Simulation summary

Calculations on Fe2NiPt (I-4m2) with DFT-PBE yield a volume of 13 Å³/atom.
With DFT (r2SCAN), we obtain for CsCaNi4As4 (No. 123) a volume of 20 Å³/atom.
Calculations on SrPdB2O5 (C2) with DFT (r2SCAN) yield a volume of 13 Å³/atom.
Calculations on K2FeO4 (P-3m1) with DFT (r2SCAN) yield a volume of 17 Å³/atom.
Calculations on Cr2F5 (C2/c) with r²SCAN+U+rVV10 yield a volume of 12 Å³/atom. Experimentally, Cr2F5 (C2/c) has a volume of 12.87 Å³/atom (diffraction).
Calculations on MgPb5 (No. 167) with DFT (r2SCAN) yield a volume of 30 Å³/atom.
With HSEsol, we obtain for MoSCl (No. 216) a volume of 18 Å³/atom.
Calculations on sodium cuprate(III) (No. 12) with DFT-PBE yield a volume of 12 Å³/atom. In the lab, it shows a volume of 11.44 Å³/atom (diffraction).
Calculations on Cs2PtP2 (No. 12) with DFT (r2SCAN) yield a volume of 35 Å³/atom.
Calculations on BeH(BH4) (No. 24) with DFT-PBE yield a volume of 9 Å³/atom.
With DFT (r2SCAN), we obtain for LiB4F13 (No. 1) a volume of 12 Å³/atom.
Calculations on Sr2Ir2Sn (No. 15) with DFT (r2SCAN) yield a volume of 25 Å³/atom.